Calculated properties

r2SCAN+rVV10 run on As1 Sb1 Se3 in Pnma (remark: without LO-TO splitting) finished: ω_max(Γ) = 241 cm-1
r2SCAN run on hR24-WB3 (remark: without LO-TO splitting) finished: ω_max(Γ) = 976 cm-1
r2SCAN run on Cu1 S2 Y1 in Pnma (remark: without LO-TO splitting) finished: ω_max(Γ) = 373 cm-1
r2SCAN+rVV10 run on As4 I1 K1 O6 in P6/mmm (remark: without LO-TO splitting) finished: ω_max(Γ) = 792 cm-1
r2SCAN+rVV10 run on MnTi2S6 in C2/m (remark: has imaginary modes; without LO-TO splitting) finished: ω_max(Γ) = 380 cm-1
r2SCAN+U run on Cr2 O6 Pt1 in Pnnm (remark: without LO-TO splitting) finished: ω_max(Γ) = 670 cm-1
r2SCAN run on Ga1 H1 P1 Rb1 in P3m1 (remark: without LO-TO splitting) finished: ω_max(Γ) = 1644 cm-1
r2SCAN run on BaZn2Si2 in I4/mmm (remark: without LO-TO splitting) finished: ω_max(Γ) = 373 cm-1
r2SCAN run on C3 Sr3 Te1 in P-6m2 (remark: without LO-TO splitting) finished: ω_max(Γ) = 1680 cm-1
r2SCAN+rVV10 run on Ag2 As2 Se5 in C2/m (remark: without LO-TO splitting) finished: ω_max(Γ) = 280 cm-1
r2SCAN run on orthorhombic perovskite BiInO3 in Pna21 (remark: without LO-TO splitting) finished: ω_max(Γ) = 595 cm-1
r2SCAN run on TeO2 in Ima2 (remark: without LO-TO splitting) finished: ω_max(Γ) = 796 cm-1 [measured: TeO2 (P41212): highest zone-centre phonon 786 cm⁻¹ (at 85 K, by Raman scattering, on a single crystal)]
r2SCAN+U run on F6 Ta1 V1 in R-3m (remark: has imaginary modes; without LO-TO splitting) finished: ω_max(Γ) = 662 cm-1
r2SCAN run on delafossite CuRhO2 in R-3m (remark: without LO-TO splitting) finished: ω_max(Γ) = 695 cm-1
r2SCAN run on Ge4 Ti5 in Pnma (remark: without LO-TO splitting) finished: ω_max(Γ) = 352 cm-1
r2SCAN run on MgHgS2 in Pmc21 (remark: without LO-TO splitting) finished: ω_max(Γ) = 347 cm-1
r2SCAN+U run on Mn1 O7 P2 Sr1 in P21/c (remark: without LO-TO splitting) finished: ω_max(Γ) = 1172 cm-1
r2SCAN run on Al2 Ba1 N4 O4 Si3 in Cmc21 (remark: has imaginary modes; without LO-TO splitting) finished: ω_max(Γ) = 1074 cm-1
r2SCAN run on H1 Na1 O4 Se1 in P21/c (remark: without LO-TO splitting) finished: ω_max(Γ) = 3146 cm-1
r2SCAN+U run on F6 Hf1 Ni1 in R-3 (remark: without LO-TO splitting) finished: ω_max(Γ) = 655 cm-1
r2SCAN+rVV10 run on chalcopyrite CuAlTe2 (remark: without LO-TO splitting) finished: ω_max(Γ) = 323 cm-1
r2SCAN run on Ba1 Ir4 S8 in C2/m (remark: without LO-TO splitting) finished: ω_max(Γ) = 467 cm-1
r2SCAN+U run on MnNbO3 in P-1 (remark: without LO-TO splitting) finished: ω_max(Γ) = 686 cm-1
r2SCAN+U run on NbVF6 in Fm-3m (remark: has imaginary modes; without LO-TO splitting) finished: ω_max(Γ) = 603 cm-1
r2SCAN+U run on Co1 O4 P1 in Pna21 (remark: without LO-TO splitting) finished: ω_max(Γ) = 1153 cm-1
r2SCAN+U run on Ba1 Ni2 O8 P2 in R-3 (remark: without LO-TO splitting) finished: ω_max(Γ) = 1165 cm-1
r2SCAN run on ErCu2Ge2 in I4/mmm (remark: without LO-TO splitting) finished: ω_max(Γ) = 276 cm-1
r2SCAN run on Fe5 Ni2 in I4/mmm (remark: without LO-TO splitting) finished: ω_max(Γ) = 312 cm-1
r2SCAN run on Au1 Rh1 S2 in R-3m (remark: without LO-TO splitting) finished: ω_max(Γ) = 440 cm-1
r2SCAN+rVV10 run on C6H6LiNO4 in P21/c (remark: without LO-TO splitting) finished: ω_max(Γ) = 3445 cm-1
r2SCAN run on Cr4 Ga1 Mn1 S8 in F-43m (remark: without LO-TO splitting) finished: ω_max(Γ) = 385 cm-1
r2SCAN+U+rVV10 run on TiGeO3 in I4/m (remark: has imaginary modes; without LO-TO splitting) finished: ω_max(Γ) = 838 cm-1